Simulation summary

At the r²SCAN+D4 level, orthorhombic germanium selenide (GeSe) (Cmcm) shows a bulk modulus of 26 GPa. Experiment gives GeSe (Pnma) a bulk modulus of 37.9 GPa.
According to HSE06, triclinic GdAg24InRh6F48 (P-1) has a theoretical band gap of 2.7 eV.
According to r2SCAN, Ti6TaPd9 (Pmma) has a volume of 16 Å³ per atom.
According to r2SCAN, tetragonal Ac3Si6N11 (P4bm) has a shear modulus of 106 GPa and a Young's modulus of 262 GPa.
At the r2SCAN level, orthorhombic W4NiIr3 (Amm2) shows a density of 19.67 g/cm³, an energy above competing phases of 37 meV/atom, a cohesive energy of 7.44 eV/atom and a states at Fermi level of 0.51 per eV per atom.
According to r²SCAN+rVV10, the (132) tetragonal MgCd4Se5 surface (I-4) has a surface energy of 0.5 J/m².
At the HSE06 level, orthorhombic beryllium silicon nitride (BeSiN2) (Pmc2_1) shows a theoretical least direct gap of 7.02 eV, a density of 3.28 g/cm³ and an energy above competing phases of -127 meV/atom. In experiments on BeSiN2 (wurtzite, P63mc), the density is 3.24 g/cm³ (calculated from lattice parameters, X-ray).
According to the study of a defect (r²SCAN, against HSE06's band edges, with one trapped carrier's self-interaction removed), nitrogen at the oxygen position (N_O) in triclinic Lu3As5O12 (P1) has a defect's formation energy in mid-gap, under the growth that favours it of 1.50 eV.
At the r2SCAN level, the (101) tetragonal BaPt12 surface (I4/mmm) shows a surface energy of 1.2 J/m².
According to r2SCAN, the (20-25) rhombohedral Zr2WOs3 surface (R-3m) has a surface energy of 2.8 J/m².
According to r2SCAN, orthorhombic GeRuO4 (Cmmm) has a density of 6.57 g/cm³, an energy above competing phases of 61 meV/atom and a cohesive energy of 5.03 eV/atom.
At the r2SCAN level, the (0001) trigonal Li8Ti18N27 surface (P-31m) shows a surface energy of 0.6 J/m².
At the r2SCAN level, the (101) orthorhombic La3SnC surface (Pnma) shows a surface energy of 0.8 J/m².
According to r2SCAN, Co18Pt6Cu3Si (P-3m1) (remark: the magnetic order is undecided) has a largest atomic moment of 2.06 μB, a magnetisation of 1.25 T, a size of the spin polarisation at Fermi level of 45 % and a lead of parallel spins over the best other order of 1 meV per magnetic atom.
According to HSE06, Zn2P2Se6 (R-3) has a theoretical least direct gap of 2.54 eV, a density of 4.30 g/cm³ and an energy above competing phases of 3 meV/atom.
According to HSE06, tetragonal AlGeTaO6 (P4_2nm) has a theoretical least direct gap of 3.79 eV and a theoretical band gap with spin-orbit coupling of 3.79 eV.
At the r²SCAN+rVV10 level, hexagonal GaAl6Sb7 (P6_3) shows a volume of 29 Å³ per atom.
According to r2SCAN, the (10-10) surface of Fe2Ga3 (P-3m1) has a surface energy of 1.4 J/m².
According to r2SCAN, olivine-type beryllium aluminate has a static dielectric constant of 9. Measurements on BeAl2O4 (Pnma) find a static permittivity of 8.93 (chrysoberyl).
At the r²SCAN+rVV10 level, the (11-20) rhombohedral CaMgTeSe surface (R3m) shows a surface energy of 0.6 J/m².
According to r2SCAN, orthorhombic NbAg (Cmme) has a volume of 18 Å³ per atom.
According to r2SCAN, tetragonal Rb2Sr2GeNb2O10 (I4mm) has a density of 5.28 g/cm³, an energy above competing phases of 85 meV/atom and a cohesive energy of 5.63 eV/atom.
According to DD-r²SCANH with spin-orbit coupling, CdAl3Sb3Se (R3m) has a theoretical band gap of 0.7 eV.
According to r²SCAN+rVV10, NbMoS (P4/nmm) has a bulk modulus of 102 GPa.
According to r2SCAN, the (100) tetragonal Sc4Ru2ZnGa surface (P4/mmm) (remark: on the Sc2RuZn side of (100), next to Ru and Sc) has an energy of CH4's fragments side by side in r2SCAN of -1.23 eV.
According to r2SCAN, monoclinic LiMo3O2N2 (P2_1/m) has a volume of 10 Å³ per atom.
According to r2SCAN, Mg2WMoN4 (P-6m2) has a formation energy of -1.1 eV per atom.
According to r2SCAN, cubic Nd6Mg23 (Fm-3m) has a volume of 26 Å³ per atom.
According to r2SCAN, BaLaAlOsSiO3 (P4/nmm) has a density of 7.61 g/cm³, an energy above competing phases of 107 meV/atom, a cohesive energy of 6.22 eV/atom and a states at Fermi level of 0.18 per eV per atom.
At the r²SCAN+rVV10 level, the (0001) rhombohedral CsNbWN4 surface (R-3m) shows an ionization energy of 3.6 eV.
According to r2SCAN, trigonal Ba7Bi4Al4O7 (P-31c) has a volume of 28 Å³ per atom.
According to r²SCAN+rVV10, the (110) tetragonal MgIn2SiP4 surface (I-42m) has a surface energy of 0.9 J/m².